Simulation summary

Calculations on K5Na2LiSi8 in P21 with r²SCAN yield a G of 8 GPa and an elastic modulus (E) of 21 GPa. Calculations on TiGaAcSrO6 in F-43m with r²SCAN yield a G of 109 GPa and an elastic modulus (E) of 274 GPa. With r²SCAN, we obtain for the NiNb4Ge(111) surface in I422 (spin-restricted) a surface energy per unit area of 2.47 J m⁻². With r²SCAN, we obtain for W2Gd3P3N12 in Ia-3d a crystal density of 8.14 g/cm³, an energy above the convex hull of competing phases of 90 meV atom⁻¹ and a cohesive energy of the solid of 5.82 eV per atom. Calculations on the Pd9Sr2Sb3(10-1) surface in C2/c with r²SCAN yield a surface energy per unit area of 0.91 J m⁻². Calculations on Pb2BaSi3O9 in C2/c with r²SCAN yield a crystal density of 5.44 g/cm³, an energy above the convex hull of competing phases of 50 meV atom⁻¹ and a cohesive energy of the solid of 5.77 eV per atom. With first-order quasi-harmonic phonons in HSE06 (with r2SCAN's k-mesh correction), we obtain for Mg4B6O12Te in I-43m a mean atomic volume at 300 K from the HSE06 hybrid functional with lattice vibrations included of 10.42 A^3/atom, a fraction of the positive expansion contribution compensated by NTE modes (mode Grüneisen parameter γi < 0) at 300 K, calculated with HSE06 of 23 %, a HSE06 axial thermal expansivity along a at T = 300 K of 2.6 ppm/°C, a coefficient of linear thermal expansion αb along b at 300 K calculated with the HSE06 hybrid functional of 2.6 ppm/°C, a thermal expansion coefficient along the c axis at 300 K (HSE06) of 2.6 ppm/°C and a lowest eigenvalue of the HSE06 thermal expansion tensor αij at T = 300 K of 2.6 ppm/°C. With r2SCAN+rVV10, we obtain for TiSeS in R3m (temperature: 300) a LTC in the direction of easiest heat flow at 300 K from the phonon Boltzmann equation at the r2SCAN level of 4.01 W/mK, an isotopically pure average lattice thermal conductivity at 300 K (r2SCAN, BTE) of 3.91 W/mK, a proportion of heat-carrying phonon scattering due to four-phonon interactions in an r2SCAN BTE calculation at 300 K of 4.0 %, a thermal-conductivity-weighted median phonon mean free path at 300 K from r2SCAN BTE calculations of 56.5 nm, a BTE-calculated LTC along the a axis at 300 K using r2SCAN of 4.01 W/mK and a lattice contribution to the thermal conductivity along b at 300 K (Boltzmann transport, r2SCAN meta-GGA) of 4.01 W/mK. Experimentally, TiSeS (alloy, P-3m1) has a thermal conductivity of 0.96 W/(m K) (300 K, less the electrons' part). With HSE06, with r2SCAN's spin-orbit correction, we obtain for W2P4TeSe3 in Pm (wavelength: 630, thickness: 500, diameter: 5, bias: 0, gap: HSE06, bands: semilocal) a computed energy gap of the photodiode's absorbing layer of 0.92 eV. Calculations on CrIn2Cu3O6 in P63/mcm with r2SCAN+U yield an average volume per atom of 12.8 A^3/atom. With r²SCAN, we obtain for the Ta3TiBa4O12(103) surface in P4/mmm a surface energy per unit area of 1.33 J m⁻². Calculations on Al2GaLiO5 in Ima2 with r²SCAN yield an optical permittivity ε_opt of 3.02, a minimum optical phonon frequency at q = 0 of 82 1/cm and an ω_max(Γ) with LO–TO splitting of 977 1/cm. Calculations on In2ZnSiSb4 in I-42m with HSE06+D3 yield a net spin moment of 0.00 μB/atom. With HSE06+D3, we obtain for LiRb2Sb in P63/mmc a computed minimum vertical gap between the valence and conduction bands of 1.26 eV, a crystal density of 3.61 g/cm³ and an energy above the convex hull of competing phases of 76 meV atom⁻¹. Calculations on Pd3Te2 in R32 (no spin) with r²SCAN yield an E_f of -0.40 eV per atom. With HSE, we obtain for ZrSrN2 in R-3m an average volume per atom of 14.4 A^3/atom. Calculations on ZnBe3Se4 in P3m1 with r2SCAN+rVV10 yield a net spin moment of 0.00 μB/atom. With r2SCAN+U, we obtain for Ni4O3(O2) in R-3m a crystal density of 6.28 g/cm³ and an energy above the convex hull of competing phases of 52 meV atom⁻¹. Calculations on K2Hf3O8 in P21/m with HSE yield an average volume per atom of 14.9 A^3/atom. Calculations on As2Te2Se in P21/c (temperature: 600, bands: hse06, carriers: electrons, doping: 19) with strained cells' stresses (r2SCAN+rVV10) yield a P-wave modulus (AMSET input) of 33 GPa. With a photodiode's simulation (drift-diffusion, with HSE06's gap and carriers and r2SCAN+rVV10's spectrum), we obtain for TiNF in Pmmn a quantum efficiency under 850 nm illumination of 0.00 %. With derived from HSE06, and from the Bethe-Salpeter equation (on r2SCAN's bands, from G0W0's gap), with any spin-orbit correction, we obtain for SrO2 in Pa-3 (gap: G0W0) an optical gap (first bright exciton, SOC-corrected) of 4.08 eV. Calculations on SrVF5 in P21/c with r2SCAN+U (remark: the magnetic order is undecided) yield a largest atomic magnetic moment of 1.51 Bohr magnetons, a μ_0M_s of 0.00 T and a ferromagnetic stabilization energy relative to the lowest competing magnetic order of -1 meV per magnetic atom. With r²SCAN, we obtain for PtLi3Ge2 in I41/amd a bulk resistivity at room temperature of 25.5 μΩ cm. With HSE, we obtain for Ir2Ba2LiKO9 in P63/mmc a largest atomic magnetic moment of 1.05 Bohr magnetons, a μ_0M_s of 0.00 T and a ferromagnetic stabilization energy relative to the lowest competing magnetic order of -93 meV per magnetic atom. Calculations on GeSbSe in P2221 with r2SCAN+D4 yield a computed minimum vertical gap between the valence and conduction bands of 1.23 eV. Calculations on FeMn5As4 in I222 with r²SCAN yield an average volume per atom of 20.2 A^3/atom. With r²SCAN, we obtain for Be5Cu5Pd2 in P-3m1 a middle principal plasma frequency normalised by the highest of 1, an integrated solar absorptance A_sol of an optically flat surface of 16 %, a luminous transmittance in daylight (10 nm film) of 51 %, a −Re(ε)/Im(ε) at a wavelength of 532 nm of 1.74, a R at 532 nm of 73 % and a 532 nm reflectivity contrast between light polarizations of 4 points. Calculations on ReWTaTi in F-43m with r²SCAN yield an average volume per atom of 15.9 A^3/atom. With r²SCAN, we obtain for Pr2K4TeSe2S4 in P2 (remark: 4f levels left out) a computed Eg of 1.10 eV. With r²SCAN, we obtain for AlCdCaKS4 in Pc a hydrostatic piezoelectric strain constant of 57.3 pC/N, a largest shear piezoelectric strain constant of 71.5 pC/N and a k²_max (thickness-shear mode) of 36.9 %. Calculations on the VTiMg3N5(10-2) surface in P21 with r²SCAN (remark: may be polar) yield a surface energy per unit area of 1.82 J m⁻².